First-principles data

compound, symmetry, case, functional, remark, result, observed
In2TeS, R-3m, at 1 GPa, GGA-PBEsol, -, mean atomic volume 24.7 Å³ per atom, -
Sr3ZrHf2O9, P4/mmm, -, PBEsol0, -, theoretical band gap E_g 5.71 eV, -
RuNi3GeSi3, Pm, -, GGA-PBEsol, -, E_f -0.52 eV/atom, -
In2Ga2AlN5, C2221, -1% uniaxial strain along [010], GGA-PBE, doubtful, directional harmonic mean hole mass ⟨1/m_h*⟩⁻¹ 0.277 m_e, -
Ti2IrNiSi2, Pmn21, +3% biaxial strain in the (100) plane, r2SCAN meta-GGA, -, maximum distance from Ir to its first-shell neighbors 2.440 angstrom; strain along the (100) plane normal -3.162 %, -
WRe7, P2/m, on the lattice of WMo7, GGA-PBEsol, "doubtful: a control may not isolate what it is meant to, or may not be quite as described", average DOS within approximately ±0.2 eV of the Fermi level 0.949 states/eV per atom, -
KRbAl2Ge2O8, P3, -, HSE06 hybrid DFT, -, theoretical band gap E_g 5.38 eV, -
thortveitite-type Zn2P2O7, -, at 3 GPa, GGA-PBE, -, effective mass of electrons 0.42 m_e, -
cubic perovskite CsCaF3, Pm-3m, +3.38% shear strain between [110] and [001], GGA-PBE, -, low-frequency dielectric constant 9.7, -
Sn3Ge2Si, P3m1, -, GGA-PBE, -, average DOS within approximately ±0.2 eV of the Fermi level 0.142 states/eV per atom, -
La2ZrN2S2, P-6m2, -, SevenNet-l3i5 (machine-learned potential), -, softest optical mode frequency at q = 0 (negative if unstable) 27.45 cm^-1, -
Li4AgInGe2, R-3m, -, PET-OMat-S (machine-learned potential), -, VRH shear modulus G 12.82 GPa; Young's modulus E in the Hill approximation 34.96 GPa; C11 81.95 GPa; C12 29.31 GPa; C13 17.60 GPa; C33 90.27 GPa, -
AuHg, P63/mmc, -, r2SCAN meta-GGA, -, mean atomic volume 23.1 Å³ per atom, -
SnTiO2Se, Pmm2, at 5 GPa, GGA-PBEsol, -, a 3.854 angstrom; unit-cell edge length b 4.929 angstrom; lattice parameter c 4.036 angstrom; D_calc 6.010 g cm⁻³; mean distance to the closest neighbouring atom 2.156 angstrom, -
CdZn2SeTe2, Cm, +2.4% biaxial strain in the (010) plane, Stillinger-Weber (force field), -, strain energy 9.367 meV per atom; average in-plane stress (tensile positive) 2.165 GPa, -
CuCoNiO4, Pnma, -, PBE+U, -, mean atomic volume 10.6 Å³ per atom, -
H4SnN2F2, C2/m, +0.75% shear strain between [001] and [010], GLLB-SC, doubtful, directional harmonic mean hole mass ⟨1/m_h*⟩⁻¹ 1.139 m_e, -
Y2NBr3, Ibam, at 4.5 GPa, GGA-PBEsol, -, directional harmonic mean hole mass ⟨1/m_h*⟩⁻¹ 0.588 m_e, -
Co4GeSi3, R3, at 7.5 GPa, GGA-PBE, -, theoretical band gap E_g 0.00 eV, -
rock salt ZnO, -, +1% uniaxial strain along [110], GW (G0W0@PBE), -, theoretical smallest valence-to-conduction band gap at the same k-point 3.333 eV, unstrained ZnO (P63mc): band gap = 3.3 eV (298 K)
HfSiO4, P-4m2, -, MACE-MPA-0 (machine-learned potential), doubtful: it relaxed to a cell whose proportions differ from the given one's by over 8%, mean atomic volume 10.7 Å³ per atom, HfSiO4 (I41/amd): volume = 10.73 Å³/atom (diffraction)
rutile (TiO2), -, -0.8% uniaxial strain along [001], GGA-PBE, doubtful, directional harmonic mean hole mass ⟨1/m_h*⟩⁻¹ 4.170 m_e, "unstrained TiO2 (anatase, I41/amd): hole mass = 0.8 m_e (298 K)"
Sr3Zr2NbO9, P-3m1, -, GGA-PBE, -, a 5.849 angstrom; lattice parameter c 7.159 angstrom; D_calc 5.341 g cm⁻³; mean distance to the closest neighbouring atom 2.220 angstrom; maximum distance from Sr to its first-shell neighbors 2.934 angstrom, -
Se, Pm-3m, +1.2% biaxial strain in the (001) plane, PBE+SOC, -, mean atomic volume 24.2 Å³ per atom, "unstrained Se (P21/c): volume = 28.47 Å³/atom (173 K, diffraction)"
NaCrO2, C2/m, at 8 GPa, GGA-PBEsol, -, maximum distance from O to its first-shell neighbors 1.982 angstrom; ΔV/V_0 -5.315 %, -
SrLa2Cu2O6, I4/mmm, -1% uniaxial strain along [100], SevenNet-l3i5 (machine-learned potential), -, strain energy 0.792 meV per atom; uniaxial stress σ (positive in tension) -1.888 GPa, -
cubic double perovskite Sr2GaSbO6, -, +2% biaxial strain in the (110) plane, PET-MAD-S 1.6+D3(BJ) (machine-learned potential), -, mean atomic volume 12.5 Å³ per atom, -
L10 MnNi, P4/mmm, -, GGA-PBE, "doubtful: the run may have ended in a false, metastable or unconverged electronic or spin state", mean atomic volume 11.7 Å³ per atom, volume = 11.89 Å³/atom (diffraction)
MnFePtPd, Pmmm, -, SevenNet-l3i5 (machine-learned potential), -, E_f -0.21 eV/atom, -
SnGe3O8, P2, +2% uniaxial strain along [001], PET-OMat-S (machine-learned potential), -, strain energy 3.490 meV per atom; uniaxial stress σ (positive in tension) 5.459 GPa, -
Ca6O4SeS, P-3m1, -, RPBE, doubtful: it includes the strain energy of another functional's geometry, E_f -2.36 eV/atom, -
KGaF4, I4/mcm, -, GGA-PBE, -, mean atomic volume 16.0 Å³ per atom, KGaF4 (Pnma): volume = 14.56 Å³/atom (diffraction)